Calculated properties

formula & symmetry & case & experiment & functional & result \\
\hline
Co$_{2}$Pt$_{2}$Ni$_{5}$ & C2/m, No. 12 & - & - & DFT-r2SCAN & formation energy -0.1 eV/atom \\
IrCoGa$_{2}$ & Fm-3m, No. 225 & neutral point defect $\mathrm{H_{i}}$, 32-atom cell, from the pure elements & - & PET-OMat-S (machine-learned potential) & E$_{f}$ 1.0 eV \\
Y$_{3}$Cu$_{2}$In$_{3}$ & P31m, No. 157 & neutral point defect $\mathrm{In_{Cu}}$, 24-atom cell, from the pure elements & - & DFT-PBEsol & E$_{f}$ 0.1 eV \\
Sr$_{4}$SiGeO$_{8}$ & Cmmm, No. 65 & - & - & DFT (LDA) & calculated electronic band gap 3.4 eV \\
SrZrN2 & Imma & - & - & DFT-PBEsol & formation energy -1.2 eV/atom \\
germanium selenide & C2/m, No. 12 & - & GeSe (Pnma): bulk modulus = 37.9 GPa & r2SCAN+rVV10 & bulk modulus B 32 GPa \\
stannite Cu$_{2}$ZnSiTe$_{4}$ & - & point defect $\mathrm{Ag_{Si}}$, 1 in 5 & undoped Cu2ZnSiTe4 (tetragonal, I-42m): band gap = 1.47 eV & r2SCAN+rVV10 & calculated largest energy gap near the Fermi level 0.424 eV; calculated occupied-unoccupied gap 0.000 eV \\
BaSrAgSb & F-43m, No. 216 & point defect $\mathrm{Bi_{Sb}}$, 1 in 8 & - & PET-MAD-S 1.6 (machine-learned potential) & energy of substitution 0.3 eV \\